DFT results

With r2SCAN meta-GGA, we obtain for Si: silicon with 1 Al and 1 F added, in charge state +1, structure 054cb9 a ΔE vs. initial structure of -0.67 eV.
With r²SCAN+rVV10, we obtain for rock salt scandium monocarbide a ΔE_f of -0.3 eV atom⁻¹.
With r2SCAN meta-GGA, we obtain for ThRhP [P63/mmc] a magnetization M of 0.0 Bohr magnetons per atom.
With HSE06 hybrid DFT, we obtain for sulfur-site phosphorus in hexagonal AlNaS₂ [P6₃mc] a donor ionisation energy E_C − E_D calculated with HSE06 of 1.55 eV.
Calculations on trigonal Mg₃Bi₂Cl₁₂ [P312] with r²SCAN+rVV10 yield an atomic volume of 25 Å³/atom.
Calculations on tetragonal MgLa₂BaO₅ [I4/mcm] with r2SCAN meta-GGA yield a density of 6.21 g/cc, an energy above the convex hull of competing phases of 28 meV per atom and an E_coh per atom of 6.17 eV atom⁻¹.
Calculations on KMgPO4·6H2O [Pmn21] with r2SCAN meta-GGA yield an atomic volume of 9 Å³/atom. Experiment gives it a volume of 9.47 Å³/atom (diffraction).
Calculations on tetragonal CeOSe [P4/nmm] with r2SCAN meta-GGA yield an atomic volume of 18 Å³/atom.
With r2SCAN meta-GGA, we obtain for Hf2IrPt5 [P-62m] a density of 19.83 g/cc, an energy above the convex hull of competing phases of 64 meV per atom, an E_coh per atom of 7.07 eV atom⁻¹ and a total DOS at the Fermi energy of 0.62 per eV per atom.
Calculations on the (111) surface plane of cubic PdYTe [F4̄3m] with r²SCAN+rVV10 yield a surface energy per unit area of 0.5 J m-2.
With vdW-DF3-opt2, we obtain for α-titanium nitride iodide a ΔE_f of -1.3 eV atom⁻¹.
Calculations on the (010) surface plane of monoclinic CuCsH₂S₂ [P2₁/c] with r²SCAN+rVV10 yield a surface energy per unit area of 0.1 J m-2.
Calculations on orthorhombic SnPtTh₂Ge₂ [Imm2] (spin polarisation off) with r²SCAN+rVV10 yield an atomic volume of 24 Å³/atom.
With r2SCAN meta-GGA, we obtain for tetragonal cadmium selenate [I4₁/a] a density of 5.89 g/cc, an energy above the convex hull of competing phases of 13 meV per atom and an E_coh per atom of 3.47 eV atom⁻¹.
With r²SCAN+rVV10, we obtain for the (100) surface of La2ThSi2 [P4/mbm] an electron work function of 2.8 eV.
Calculations on LaAcMg4 [F-43m] (ion: H, by: interstitial) with the learned potential PET-MAD (on structures that it relaxed and DFT didn't) yield a migration energy of interstitial hydrogen from a machine-learned potential of 0.20 eV and an E_m (H_i, 3D, MLIP) of 0.20 eV.